Na2Ti2Sb2O (space group I4/mmm)
functional: PBE0
magnetic moment: 0.3 μB per atom

chalcanthite (CuSO4·5H2O)
functional: vdW-DF-cx
magnetic moment: 0.0 μB per atom

B2 IrLu
functional: revPBE
magnetic moment: 0.0 μB per atom

AuCu3-type Pd3Y
functional: rev-vdW-DF2
magnetic moment: 0.0 μB per atom

hexagonal Mn5Si3 (space group No. 193)
functional: PBE+D3
remark: in its own antiferromagnetic order
magnetic moment: 0.0 μB per atom

CdCl2-type Cl2Ni
functional: PBE+D3
remark: D3 may have made this false; in its own antiferromagnetic order
magnetic moment: 0.0 μB per atom

full-Heusler Co2MnSn
functional: LAK
magnetic moment: 1.5 μB per atom
measured: saturation moment per atom 1.27 μB (saturation magnetisation)

tetragonal Mo5Si3 (space group I4/mcm)
functional: r2SCAN0
magnetic moment: 0.1 μB per atom